DFT results

crystal, symmetry, case, experiment, theory, remark, theoretical bandgap energy [eV]
AsB₄N₂P, "P1, No. 1", -, -, rVV10, -, 0.00
HfO₄Sr₂ (010) surface, "Pbam, No. 55", thickness t = 15.5 Å, -, PBE, doubtful, 2.81
3C-GaP, -, -, "band gap 2.26 eV (zinc blende, indirect)", HSE06, -, 2.37
2H-Te₂W, -, -, "Te2W (6-layer polytype, Pmn21): band gap 0.03 eV (film, doped, 2 layers, 10 K, ARPES)", LDA, -, 0.72
Cd2Zn8Te5SSe4, Pm, -, -, PBEsol, -, 0.41
ordered Al₀.₅In₀.₅N, "P4/mmm, No. 123", -, "Al0.5In0.5N (alloy, wurtzite, P63mc): optical gap 2.56 eV (film, sputtered on sapphire, degenerate n-type 10^20-10^21 cm-3, Burstein-Moss shifted)", PBE, -, 1.26
monoclinic HfO₂ (010) surface, "P2₁/c, No. 14", thickness t = 7.8 Å, "bulk HfO2 (monoclinic, P21/c): band gap 5.7 eV", HSE06@PBE, -, 3.41
CrSiTe3, R-3, -, "band gap 0.4 eV (layered rhombohedral R-3, single crystal, 300 K, UV-visible absorption)", HSE06, -, 0.64
CN₅Zr₆, "C2/m, No. 12", -, -, LDA, -, 0.00
SSn, "Pnma, No. 62", -, band gap 1.1 eV, WC, -, 0.57
CaF₈Mg₃, "Pm3̄m, No. 221", -, -, r²SCAN, -, 7.17
Sn2SSe2Te, Pm, "sheet, 2 layers", -, r²SCAN+D3(BJ), doubtful: the gap is so narrow that the bands may be crossed or inverted, 0.10
Ag₂HgSr (001) surface, "Cmcm, No. 63", thickness t = 3.8 Å, -, RPBE, -, 0.00
ordered Ge₀.₅Si₀.₅O₂, "P2₁, No. 4", -, -, HSE06@PBE, -, 6.10
Al₂Cl₃Ga₂P₃, "C2, No. 5", -, -, HSE06@PBE, -, 1.89
Sb2SeTe2, R3m, -, "Sb2SeTe2 (alloy, R-3m): band gap 0.38 eV (4.2 K, infrared transmission)", PBE0@PBE, -, 0.61
HfSe₄V (001) surface, "P2₁/c, No. 14", thickness t = 8.9 Å, -, PBEsol, -, 0.00
B₂NP (112̄0) surface, "R3m, No. 160", thickness t = 8.7 Å, -, rVV10, -, 0.31
ScInN2, P4/mmm, "(110) surface, 6.9 Å film", -, HSE06, -, 0.47
HILi₂O (001) surface, "Pnma, No. 62", thickness t = 9.7 Å, -, HSE06@PBE, -, 4.78
ZnSiN2, R-3m, -, -, HSE06@PBE, -, 3.43
ordered AlAs₀.₂₅P₀.₇₅, "P4̄3m, No. 215", -, -, GW (G0W0@PBEsol), -, 1.90
O₂Sn (0001) surface, "P3₁21, No. 152", thickness t = 10.4 Å, O2Sn (P42/mnm): band gap 3.7 eV (n-type), HSE06+D3(BJ), -, 3.38
double perovskite La₂LiO₆Ru, -, -, -, optB88-vdW, not the ground state, 0.27